rVV10 predicts that monoclinic C8H6Te2 (No. 14) has a calculated Eg of 1.73 eV.
PET-OMat-S (machine-learned potential) gives rhombohedral Li2MgCoN2 (No. 160) (remark: not the ground state) a bulk elastic modulus of 105 GPa.
DFT (LDA) gives monoclinic Sc2SnGeSb2Te8 (No. 6) a calculated direct gap Eg,dir of 0.572 eV.
r²SCAN50 gives tetragonal CaZnSiGeN4 (No. 82) (biaxially strained by +2% in the (001) plane) a calculated Eg of 6.43 eV.
GW (G0W0@r²SCAN) predicts that coesite (SiO2) (biaxially strained by +0.8% in the (010) plane) has a calculated direct gap Eg,dir of 9.057 eV. Experiment gives unstrained SiO2 (P42/mnm) an optical gap of 8.75 eV (single crystal, 290 K, optical absorption threshold).
vdW-DF2 gives monoclinic Hf3Zr2N4 (No. 12) (biaxially strained by +2.4% in the (001) plane) a D(E) averaged from about 0.2 eV below to about 0.2 eV above EF of 0.439 states/eV per atom.
TM predicts that Co6IrPt (P4/mmm) has a magnetic moment per atom of 1.51 μB/atom.
HSE06+D3 gives tetragonal O (No. 136) (external pressure of 2 GPa) a maximum local spin moment of 0.830 μ_B and a median photon energy hν for optical transitions of 17.22 eV.